First-principles data

- IrKTe3 in P2_1/m: r2SCAN+rVV10 ΔE_f -0.50 eV per atom
- Sn23Sr7Sb2O32 in P1: DFT-HSE06 calculated bandgap 1.40 eV
- MgSO4 in I-4: DFT-r2SCAN atomic volume 17.1 Å3/atom; vs experimental value: MgSO4 (Pnma): volume 11.30 Å³/atom (4 K, diffraction)
- MgCuAgSiTe4 in I-4: r2SCAN+rVV10 ΔE_f -0.30 eV per atom
- Be16Cu4Pt3Ge in R3m: DFT-r2SCAN shear modulus G 130 GPa, Young's modulus 309 GPa
- Na5Ca7Co4N12 in C2: DFT-r2SCAN shear modulus G 35 GPa, Young's modulus 90 GPa
- Ag2Mg4Ba3 in I4/mcm: r2SCAN+rVV10 (remark: the magnetic order is undecided) net spin moment 0.07 μB per atom
- RuZr5N3 in P4/mmm: DFT-r2SCAN atomic volume 14.5 Å3/atom
- Pb17PtZr6Ti12O54 in Pm: DFT-r2SCAN ΔE_f -2.57 eV per atom
- Mg2SeS in Pnma: DFT-r2SCAN shear modulus G 17 GPa, Young's modulus 46 GPa
- h-W2N3: DFT-r2SCAN mass per unit volume 11.80 g cm⁻³, cohesive energy (E_coh) 6.25 eV per atom, density of states at the Fermi energy 0.371 per eV per atom
- V2O5·3H2O in C2: DFT-HSE06 calculated direct band gap 1.69 eV
- hexagonal Ta2N in P-31m, Mg at infinite dilution: DFT-r2SCAN enthalpy of solution of Mg substituting for Ta 0.67 eV, Ta-site substitutional solution enthalpy of Mg at solute saturation 0.84 eV, Mg_Ta defect relaxation volume ΔV_rel -0.3 Å3, E_b(Mg_Ta–vacancy) 0.25 eV
- AlLaSrBaO5 in Ima2: DFT-HSE06 ΔE_f -3.14 eV per atom
- GaY2Si in P2_1/m: DFT-r2SCAN (remark: the magnetic order is undecided) net spin moment 0.00 μB per atom
- fcc Cd: DFT-r2SCAN net spin moment 0.00 μB per atom
- Ga2Nb in I4_1/amd: DFT-r2SCAN shear modulus G 65 GPa, Young's modulus 169 GPa
- Mo2N in I4_1/amd, (001) facet, slab: large: DFT-r2SCAN adsorption energy of CO calculated with the r²SCAN functional -1.73 eV
- Ta3La3N8 in P2_1/c, (11-1) facet: DFT-r2SCAN surface energy σ 1.30 J/m^2
- PtMo3N in Pm-3m, (110) facet: DFT-r2SCAN surface energy σ 2.32 J/m^2
- Ir4MnRe3 in Pmm2: DFT-r2SCAN bulk elastic modulus 344 GPa
- RuBaO3 in P3: DFT-r2SCAN site magnetic moment (max.) 0.69 Bohr magnetons, J_s 0.00 T, ferromagnetic stabilization energy relative to the lowest competing magnetic order -27 meV per magnetic atom; vs experimental value: RuBaO3 (3C cubic perovskite, Pm-3m): saturation moment per atom 0.16 μB
- GaInMgF6 in Pnma: DFT-r2SCAN shear modulus G 34 GPa, Young's modulus 83 GPa
- V2ZnO6 in C2/m: DFT-HSE06 calculated bandgap 4.15 eV; vs experimental value: band gap 2.09 eV (powder, diffuse reflectance)